Simulation summary

1. titanium nickelide in P4/nmm, tetragonal: DFT (PBEsol) average volume per atom 13.1 Å³/atom; vs measured: TiNi (P21/m): volume 13.69 Å³/atom (diffraction)
2. CoFeB2 in Pmc2_1, orthorhombic, under uniaxial strain of +2.4% in the [001] direction: DFT (PBE) average volume per atom 7.9 Å³/atom
3. NiW5 in Cmmm, orthorhombic, pressurized to 7.5 GPa: DFT (PBE) average volume per atom 15.0 Å³/atom
4. TaNaS3 in Cc, monoclinic, pressurized to 2 GPa: MACE-MPA-0 (machine-learned potential) average volume per atom 21.4 Å³/atom
5. zirconium(IV) oxide in Pbcn, orthorhombic: DFT (PBEsol) average volume per atom 12.2 Å³/atom; vs measured: ZrO2 (P21/c): volume 11.70 Å³/atom (diffraction)
6. Pt5MnMg2B2 in P4/mbm, tetragonal: DFT (PBE) average volume per atom 13.9 Å³/atom
7. B1 rubidium bromide: PBE+D3(BJ) average volume per atom 41.3 Å³/atom; vs measured: volume 40.65 Å³/atom (diffraction)
8. β-tritin tetranitride, under uniaxial strain of +0.75% in the [0001] direction: DFT (PBE) average volume per atom 17.2 Å³/atom